DFT results

formula  symmetry  theory  V/N [Å³ per atom]  experiment
hexagonal MgS  P6$_{3}$mc  PET-OMAD-S+D3(BJ) (machine-learned potential)  21.9  MgS (Fm-3m): volume = 17.61 Å³/atom (diffraction)
tetragonal CoIn$_{8}$Tm$_{2}$  P4/mmm  PBE  23.2  -